DFT results

AgHgPS₄ (space group Pc), Te substitutional on S (TeS) (site 1 of 4), 1 of 16 replaced by DFT-HSE06 → calculated largest eigenvalue gap in the neighborhood of the Fermi level 2.336 eV, calculated energy of the lowest unoccupied state relative to the highest occupied state 2.336 eV [expt.: undoped AgHgPS4 (Pc): band gap 2.63 eV (optical band gap)]
ordered Mg₀.₁₂₅Cd₀.₇₅Zn₀.₁₂₅Se (space group P4̄2m) by DFT (LDA) → calculated largest eigenvalue gap in the neighborhood of the Fermi level 0.587 eV, calculated energy of the lowest unoccupied state relative to the highest occupied state 0.587 eV
rhombohedral La₂MnNiO₆ by DD-r2SCANH → calculated largest eigenvalue gap in the neighborhood of the Fermi level 2.483 eV, calculated energy of the lowest unoccupied state relative to the highest occupied state 2.483 eV, maximum local spin moment 2.832 Bohr magnetons [expt.: La2MnNiO6 (double perovskite): ordered moment 3 μB (ceramic, for Mn, neutron diffraction); La2MnNiO6 (phase not stated): band gap 1.08 eV (direct)]
ordered In₀.₅Ga₀.₅Se₀.₈₇₅Te₀.₁₂₅ (space group Pm), Pb substitutional on In (PbIn) (site 1 of 4), 1 of 8 replaced by HSE06+D3(BJ) → calculated largest eigenvalue gap in the neighborhood of the Fermi level 0.260 eV, calculated energy of the lowest unoccupied state relative to the highest occupied state 0.000 eV
hafnium disulfide (space group Fd3̄m), neutral O interstitial (Oᵢ), supercell of 24 atoms by DFT-HSE06 → calculated largest eigenvalue gap in the neighborhood of the Fermi level 1.673 eV, calculated energy of the lowest unoccupied state relative to the highest occupied state 1.673 eV [expt.: undoped HfS2 (CdI2-type layered hexagonal, P-3m1): band gap 2.01 eV (single crystal, 300 K, optical absorption)]
wurtzite-stannite copper zinc silicon sulfide, O substitutional on S (OS) (site 2 of 3), 1 of 16 replaced by DFT-r2SCAN → calculated largest eigenvalue gap in the neighborhood of the Fermi level 1.717 eV, calculated energy of the lowest unoccupied state relative to the highest occupied state 1.717 eV [expt.: undoped Cu2ZnSiS4 (orthorhombic, wurtzite-derived, Pmn21): band gap 3.04 eV]
ordered Sn₀.₄Ge₀.₆S₀.₄Se₀.₆ (space group Cm), neutral vacant Sn site (VSn) (next to 2 S and 4 Se), supercell of 50 atoms by DFT-HSE06 → calculated largest eigenvalue gap in the neighborhood of the Fermi level 0.329 eV, calculated energy of the lowest unoccupied state relative to the highest occupied state 0.000 eV
SnZnS₂ (space group P6₃mc), O substitutional on S (OS) (4-fold site), x_O = 6.25% by DD-r2SCANH → calculated largest eigenvalue gap in the neighborhood of the Fermi level 1.371 eV, calculated energy of the lowest unoccupied state relative to the highest occupied state 1.371 eV
tribarium silicate (space group I4/mcm), Li substitutional on Si (LiSi), 1 of 4 replaced by DD-RSH-CAM → calculated largest eigenvalue gap in the neighborhood of the Fermi level 2.308 eV, calculated energy of the lowest unoccupied state relative to the highest occupied state 0.000 eV, net spin magnetic moment per cell 1 Bohr magnetons, maximum local spin moment 0.513 Bohr magnetons
Cs₃Cl₂Br (space group P3̄m1), Se substitutional on Br (SeBr), 1 of 4 replaced by PBEsol+SOC → calculated largest eigenvalue gap in the neighborhood of the Fermi level 3.090 eV, calculated energy of the lowest unoccupied state relative to the highest occupied state 0.094 eV
BeZnI₄ (space group I222), In substitutional on Zn (InZn), 1 of 8 replaced by DD-RSH-CAM → calculated largest eigenvalue gap in the neighborhood of the Fermi level 2.062 eV, calculated energy of the lowest unoccupied state relative to the highest occupied state 1.916 eV, net spin magnetic moment per cell 1 Bohr magnetons, maximum local spin moment 0.317 Bohr magnetons
AgCuCdSiTe₄ (space group I4̄), Au substitutional on Cd (AuCd), 1 of 5 replaced by AM05 → calculated largest eigenvalue gap in the neighborhood of the Fermi level 0.211 eV, calculated energy of the lowest unoccupied state relative to the highest occupied state 0.000 eV